When AgFe₂AsO₆ (C2) is calculated with PBE, the magnetic moment is 0.00 Bohr magnetons per atom.
When cobalt(II) telluride (P6₃/mmc) is calculated with PBEsol, the Allen–Dynes logarithmic average frequency is 15.9 meV, the clean-limit London penetration depth is 47 nm, the coherence length ξ of the defect-free superconductor is 3680 nm and the λ⟨ω²⟩ is 117 meV².
When cesium hexafluorobismuthate (R3̄) is calculated with an optimally tuned hybrid with spin-orbit coupling, the calculated band-gap energy is 7.99 eV.
We ran PBE on LaPtSi (P6₃/mmc) and found that its atomic volume is 22.5 A^3/atom.
We ran PBE on Cr₃Be (Pm3̄n) and found that its bulk modulus is 225 GPa.
When YNiAl₃ (Pnma) is calculated with r2SCAN, the atomic volume is 17.4 A^3/atom.
We ran r2SCAN on ScAlSi (Cmcm) and found that its shear modulus μ is 73 GPa and its modulus of elasticity is 177 GPa.
We ran r2SCAN+U on RbFe₂F₇ (P4/mbm) and found that its atomic volume is 14.8 A^3/atom.
We ran r2SCAN on double perovskite calcium orthotellurate and found that its r2SCAN electronic dielectric constant is 3.43.
We ran r2SCAN+U on AgFe₂OF₅ (Imm2) and found that its atomic volume is 12.9 A^3/atom.
When VMoPd₆ (P6₃/mmc) is calculated with r2SCAN, the E_f is -0.13 eV per atom.
We ran PBEsol+DMFT at 600 K with J = 0.6 eV and a fixed double counting on CaFeNiAs₂ (I4̄m2) (j: 0.6, double counting: fixed, kelvin: 600) and found that its magnetic-ion PDOS normalized to the total DOS at the poorer DMFT gap edge (0 when the gap is absent or determined by a wide band) is 0.0 %.
When Tl2FeSe2 (C2/m) (double counting: following, kelvin: 600) is calculated with PBEsol+DMFT at 600 K, the relative spectral weight of the magnetic ions at the poorer edge of that gap is 0.0 %.
When AgRuF7 (P21/c) is measured, the volume is 14.41 Å³/atom (diffraction). We ran r2SCAN on AgRuF₇ (C2/m) and found that its atomic volume is 17.8 A^3/atom.
We ran r2SCAN on cubic Laves phase YCo2 (Fd-3m) (no spin) and found that its volumetric mass density is 7.84 g/cc, its cohesive energy of the solid is 4.44 eV per atom and its D(EF) is 0.96 per eV per atom.
When Mg₃WN₄ (P2/c) is calculated with r2SCAN, the magnetic moment is 0.00 Bohr magnetons per atom.